Task: estimate the PBEsol result for Sc₃HfCd₄ (space group P4/mmm) (keeping the Sc₃HfZn₄ lattice) (remark: doubtful: the average over energy may be far from the value at the Fermi level itself, and can even change the other way).
Answer: mean density of states in a window of roughly ±0.2 eV centred on E_F 1.094 states/eV per atom

Q: What does r2SCAN give for SrCr₄Se₈ (space group R3̄m) (ferromagnetic configuration)?
A: The net magnetization is 0.8 μ_B/atom.

Q: What does HSE06+D3(BJ) give for C₄F₄S₃ (space group P1̄) (remark: doubtful: the cell isn't fully relaxed)?
A: The calculated smallest valence-to-conduction band gap at the same k-point is 3.668 eV and the reciprocal of the direction-averaged inverse hole effective mass is 7.666 m0.

Q: What does PBEsol give for HgCd₃Se₂Te₂ (space group R3m) (-1% biaxial strain parallel to (101̄0))?
A: The strain energy is 1.233 meV atom⁻¹ and the mean in-plane normal stress in the tension-positive convention is -0.632 GPa.

Task: estimate the PBEsol result for SrLaRu₂Si₂ (space group P4mm).
Answer: B_0 56 GPa

Q: What does LDA give for Ba₄CoNi₃Ga₈ (space group Cm)?
A: The calculated energy gap is 0.0 eV.

Task: estimate the optB88-vdW result for ZnPbTe2 (space group P4/mmm).
Answer: minimum optical phonon frequency ω_min at the Γ point (imaginary modes negative) -81.71 1/cm

Q: What does AM05 give for orthorhombic AgCNS?
A: The calculated energy gap is 2.6 eV.
Measurements on AgCNS (C2/c) find a band gap of 3.4 eV (powder, nanostructure, diffuse reflectance).

Task: estimate the HSE06 result for SnPb₄Se₅ (space group R3̄m) (-1.2% [11̄00] uniaxial strain).
Answer: calculated energy gap 0.4 eV

Q: What does PBE0 give for Na₂Li₂MgZnTe₄ (space group Cm) (+3.6% [010] uniaxial strain)?
A: The calculated smallest valence-to-conduction band gap at the same k-point is 2.503 eV.

Task: estimate the LAK result for YAP (yttrium orthoaluminate) (+2% biaxial strain parallel to (100)).
Answer: CBM effective mass 1.80 m0

Task: estimate the PBEsol result for BaNiTe₂O₈ (space group R3̄) (remark: doubtful: the gap is so narrow that the bands may be inverted).
Answer: reciprocal of the direction-averaged inverse hole effective mass 1.506 m0